We ran GFN1-xTB (tight binding) on trigonal carborundum (space group P3m1) (+2% uniaxial strain along [1-100]) and found that its volume is 11.7 Å³ per atom. In experiments on unstrained SiC (R3m), the volume is 10.33 Å³/atom (diffraction).

When tetragonal molybdenum monoarsenide (space group I41md) is calculated with LDA, the volume is 15.6 Å³ per atom.

We ran PET-OMAD-S (machine-learned potential) on tetragonal SrAg2Ge2 (space group I4/mmm) and found that its volume is 20.8 Å³ per atom. Measurements on it find a volume of 21.49 Å³/atom (diffraction).

When hexagonal NaSnAs (space group P63mc) is calculated with LDA, the volume is 25.8 Å³ per atom.

When A-type yttrium(III) oxide (space group P-3m1) is calculated with PET-OMAD-S (machine-learned potential), the volume is 13.2 Å³ per atom. As measured, Y2O3 (Ia-3) has a volume of 14.89 Å³/atom (diffraction).

We ran PBE+D3(BJ) on brucite MgH2O2 (space group P-3m1) and found that its volume is 7.9 Å³ per atom. Experiment gives it a volume of 8.15 Å³/atom (diffraction).

When NaPCO (space group R3m) is calculated with PBE (remark: doubtful: it relaxed to a cell whose proportions differ from the given one's by over 8%), the volume is 23.5 Å³ per atom.

When rock-salt SrSe (space group Fm-3m) is calculated with optB88-vdW, the volume is 30.9 Å³ per atom. In the lab, it shows a volume of 30.23 Å³/atom (diffraction).

We ran AM05 on LaNi2P2 (space group I4/mmm) and found that its volume is 14.8 Å³ per atom. Measurements on it find a volume of 15.47 Å³/atom (diffraction).

When alpha-Ta2C (space group P-3m1) (at 9 GPa) is calculated with PBEsol, the volume is 13.2 Å³ per atom. Measurements on Ta2C (P-3m1) at ambient pressure find a volume of 13.77 Å³/atom (293 K, diffraction).

We ran PBEsol on B1 titanium monocarbide (+0.8% biaxial strain in the (001) plane) and found that its volume is 10.0 Å³ per atom. Experimentally, unstrained TiC (Fm-3m) has a volume of 10.13 Å³/atom (diffraction).

We ran PBE on rhombohedral rhodium aluminide (space group R-3m) and found that its volume is 13.5 Å³ per atom.

When rock-salt lanthanum monosulphide (-1% biaxial strain in the (001) plane) is calculated with r2SCAN, the volume is 25.1 Å³ per atom. Experimentally, unstrained LaS (Fm-3m) has a volume of 24.24 Å³/atom (diffraction).

When rhombohedral barium hydride nitride (space group R-3m) (-0.5% biaxial strain in the (0001) plane) is calculated with PET-OMat-S (machine-learned potential), the volume is 24.6 Å³ per atom. Experiment gives unstrained Ba2NH (R-3m) a volume of 23.97 Å³/atom (293 K, diffraction).

We ran PBEsol on hexagonal boron nitride (space group P63/mmc) and found that its volume is 5.3 Å³ per atom. In experiments on BN (F-43m), the volume is 5.91 Å³/atom (diffraction).

When cubic gallium(III) antimonide is calculated with CHGNet 0.3.0+D3(BJ) (machine-learned potential), the volume is 28.3 Å³ per atom.

When c-boron monophosphide is calculated with PBEsol, the volume is 11.5 Å³ per atom. When it is measured, the volume is 11.77 Å³/atom (diffraction).

We ran PBEsol on hexagonal NbAl2 (space group P6/mmm) and found that its volume is 16.0 Å³ per atom.

When SrMg2Sb2 (space group C2/m) is calculated with PET-OMAD-S (machine-learned potential), the volume is 29.5 Å³ per atom. In the lab, SrMg2Sb2 (P-3m1) shows a volume of 29.96 Å³/atom (diffraction).

When fcc platinum is calculated with MACE-MPA-0 (machine-learned potential), the volume is 15.7 Å³ per atom. In experiments on it, the volume is 15.09 Å³/atom (diffraction).

We ran PBEsol on hexagonal InGaO3 (space group P63/mmc) (at 6 GPa) and found that its volume is 11.2 Å³ per atom. In experiments on InGaO3 (P63/mmc) at ambient pressure, the volume is 11.42 Å³/atom (diffraction).

When alpha-LiAlO2 (space group R-3m) (-0.8% biaxial strain in the (11-20) plane) is calculated with r2SCAN, the volume is 7.9 Å³ per atom. Measurements on unstrained LiAlO2 (P41212) find a volume of 10.52 Å³/atom (diffraction).

When orthorhombic NbIr (space group Pmma) is calculated with PBEsol, the volume is 15.6 Å³ per atom. Experiment gives NbIr (P4/mmm) a volume of 15.65 Å³/atom (diffraction).

When rhombohedral AgAl3 (space group R-3m) is calculated with EAM (force field), the volume is 16.6 Å³ per atom.

We ran PBEsol on trigonal YScAlN3 (space group P3m1) and found that its volume is 11.2 Å³ per atom.

When tetragonal ZrTaC2 (space group P4/mmm) is calculated with r2SCAN, the volume is 12.0 Å³ per atom.

When trigonal Pb2HgTe3 (space group P-3m1) is calculated with LDA, the volume is 30.1 Å³ per atom.

When fluorite-type barium difluoride (-1% biaxial strain in the (111) plane) is calculated with RPBE, the volume is 21.0 Å³ per atom. Experiment gives unstrained BaF2 (Fm-3m) a volume of 19.86 Å³/atom (diffraction).

We ran r2SCAN+SOC on zinc-blende InP (space group F-43m) and found that its volume is 25.7 Å³ per atom. When it is measured, the volume is 25.27 Å³/atom (diffraction).

When tetragonal Ti4CN2 (space group I4/mmm) is calculated with PBEsol, the volume is 10.8 Å³ per atom.

We ran PBEsol on full-Heusler LiPd2Ge (-3% uniaxial strain along [001]) and found that its volume is 13.4 Å³ per atom.

When zinc-blende AlAs (space group F-43m) (+3% uniaxial strain along [110]) is calculated with LDA, the volume is 22.7 Å³ per atom. Experiment gives unstrained AlAs (F-43m) a volume of 22.67 Å³/atom (diffraction).